First-principles data

With PBEsol, we obtain for W₂Ca₃N₆ (I4/mmm, No. 139) (biaxial ε∥ = -1.2%, (001) plane) a volume of 13.1 Å³ per atom.
Calculations on ordered In₀.₇₅Al₀.₂₅As₀.₂₅Sb₀.₇₅ (Cm, No. 8) with HSE06 yield a theoretical band gap of 0.40 eV.
Calculations on BaBi2B2O7 (R32) with SevenNet-l3i5+D3(BJ) (machine-learned potential) yield a lowest optical phonon at the zone centre (negative if imaginary) of -91.12 cm⁻¹.
As measured, unstrained BaAl2O4 (P63) has a refractive index of 1.683 (at 589 nm). With HSE06+BSE, we obtain for barium aluminate (C2, No. 5) (uniaxial ε_[001] = -3.6%, ε⊥ = 0) a refractive index at 589 nm with excitons of 1.803.
Calculations on Sr2FeO2F2 (I4/mmm) with PBEsol yield an elastic constant C13 of 56.56 GPa, an elastic constant C33 of 148.1 GPa, an elastic constant C44 of 45.49 GPa, a largest spin moment on one atom of 2.723 μB, a Poisson's ratio (Hill average) of 0.270 and a longitudinal speed of sound in a polycrystal of 5.729 km/s.
With HSE06, we obtain for ZnCuBa₄ (P4/mmm, No. 123) a density of states within about 0.2 eV of the Fermi level of 0.983 states/eV per atom.
Calculations on ordered Ga₀.₅Al₀.₅P (P3m1, No. 156) with PET-OMAD-S (machine-learned potential) yield a shear modulus (Hill average) of 42.65 GPa, a Young's modulus (Hill average) of 108.5 GPa, an elastic constant C11 of 141.4 GPa, an elastic constant C12 of 56.02 GPa, an elastic constant C13 of 39.11 GPa and an elastic constant C33 of 164.9 GPa.
With PBEsol, we obtain for YbTl₂Cl₄ (I4/mmm, No. 139) (remark: without LO-TO splitting) a top optical phonon of 264 cm⁻¹.
With PET-OMat-S (machine-learned potential), we obtain for Zr3NiAuCuAl3 (P-6) a shear modulus (Hill average) of 53.23 GPa, a Young's modulus (Hill average) of 139.6 GPa, an elastic constant C11 of 183.9 GPa, an elastic constant C12 of 71.73 GPa, an elastic constant C13 of 111.7 GPa and an elastic constant C33 of 153.3 GPa.
Calculations on Ru₂YSrSi₂ (P4mm, No. 99) with PET-OMat-S (machine-learned potential) yield a shear modulus (Hill average) of 38.62 GPa, a Young's modulus (Hill average) of 92.00 GPa, an elastic constant C11 of 171.8 GPa, an elastic constant C12 of 51.25 GPa, an elastic constant C13 of 29.26 GPa and an elastic constant C33 of 33.22 GPa.
Calculations on AgSnP (R3m) with r²SCAN (remark: doubtful) yield a hole mass (harmonic mean over directions) of 0.309 m_e.
Calculations on Al₃MgSr (I4̄m2, No. 119) with r²SCAN yield a volume of 23.6 Å³ per atom.
Experiment gives unstrained WO3 (P21/c) a volume of 13.22 Å³/atom (diffraction). With HSE06, we obtain for tungsten(VI) oxide (P4̄2₁m, No. 113) (biaxial ε∥ = -2.25%, (100) plane) a volume of 13.6 Å³ per atom.
With r²SCAN, we obtain for BiIn₂Al₂AsSb₂ (Fmm2, No. 42) an energy of formation of -0.24 eV per atom.
Calculations on PdCuGa2 (P4/mmm) with PBEsol yield an elastic constant C13 of 138.2 GPa, an elastic constant C33 of 145.0 GPa, an elastic constant C44 of 48.02 GPa, a Poisson's ratio (Hill average) of 0.426, a longitudinal speed of sound in a polycrystal of 4.245 km/s and a transverse speed of sound in a polycrystal of 1.524 km/s.
With HSE06, we obtain for Mg2Cd3S5 (R3m) (at 0.5 GPa) a theoretical band gap of 2.74 eV.
Calculations on HfIrCu (Cmcm) (-2.25% biaxial strain in the (010) plane) with SCAN+rVV10 yield a density of states within about 0.2 eV of the Fermi level of 0.510 states/eV per atom.
With r²SCAN, we obtain for ordered Nb₃Mo₁.₅W₀.₅ (Amm2, No. 38) a volume of 17.0 Å³ per atom.
Calculations on fcc zinc with HISS (remark: doubtful) yield a mean Fermi velocity of 15.32 10⁵ m/s and an energy relative to the hcp structure of 50.06 meV/atom.
Calculations on Sn₄NiCo (P4/mmm, No. 123) with PBEsol yield a lowest optical phonon at the zone centre (negative if imaginary) of 73.30 cm⁻¹, a resistivity from phonons at 300 K (in the basal plane) of 10.02 μΩ cm, a resistivity from phonons at 300 K (along c) of 12.36 μΩ cm, an electron-phonon coupling constant λ of 0.211 and an electrons' mean free path at 300 K of 15.63 nm.
Calculations on stannite copper cadmium germanium sulfide with PBEsol yield a lowest optical phonon at the zone centre (negative if imaginary) of 58.95 cm⁻¹.
With MACE-MPA-0 (machine-learned potential), we obtain for VMoF6 (R-3) (+0.75% uniaxial strain along [11-20]) (remark: without LO-TO splitting) a top optical phonon of 540 cm⁻¹.
Calculations on WGe (P213) (-3% uniaxial strain along [111]) with PBEsol yield a volume of 15.0 Å³ per atom.
Calculations on Al₂Pt₃Sc (P4/mmm, No. 123) with OFR2 yield an energy of formation of -1.07 eV per atom.
Calculations on ordered Ge₀.₂₅Sn₀.₇₅O₂ (Pmmm, No. 47) with r²SCAN yield an energy of formation of -1.80 eV per atom.
Calculations on AuIrO2 (P63/mmc) with SG4 (remark: doubtful) yield a static permittivity of 14.6.
With PBEsol, we obtain for InAl2P2Sb (I-4m2) a transverse speed of sound in a polycrystal of 2.975 km/s and an elastic Debye temperature of 338.3 K.
Calculations on CrY₂N (R3̄m, No. 166) (biaxial ε∥ = -1.5%, (0001) plane) with HSE06 yield a density of states within about 0.2 eV of the Fermi level of 0.346 states/eV per atom, a spin polarisation near the Fermi level of 15.65 %, a largest spin moment on one atom of 4.362 μB, an energy relative to the unstrained cell of 5.648 meV/atom and a mean in-plane stress, positive in tension of -2.890 GPa.
Calculations on Hf₂GeS₄Se₂ (Cm, No. 8) ([010] axis strained uniaxially by -1.5%) with SevenNet-0+D3(BJ) (machine-learned potential) (remark: without LO-TO splitting) yield a top optical phonon of 313 cm⁻¹.
With PBEsol, we obtain for YCoAl5 (P4/mmm) a lowest optical phonon at the zone centre (negative if imaginary) of 161.5 cm⁻¹.
Calculations on SrCu2Al3 (P6/mmm) (on the lattice of SrAg2Al3) with PBEsol yield a density of states within about 0.2 eV of the Fermi level of 0.338 states/eV per atom, a Drude plasma energy (mean over directions) of 5.207 eV, a Drude plasma energy (in the basal plane) of 5.087 eV, a Drude plasma energy (along c) of 5.437 eV, a resistivity times mean free path, ρλ (mean over directions) of 15.22 10⁻¹⁶ Ω m² and a resistivity times mean free path, ρλ (in the basal plane) of 15.51 10⁻¹⁶ Ω m².
With r²SCAN, we obtain for ordered Ru₂Ge₀.₅Si₀.₅ (P4/mmm, No. 123) a density of 9.284 g/cm³, a mean distance to the nearest neighbour of 2.427 Å, a lattice constant a of 3.984 Å, a lattice constant c of 5.691 Å and a mean distance from the Ru site to its 9 nearest neighbours of 2.644 Å.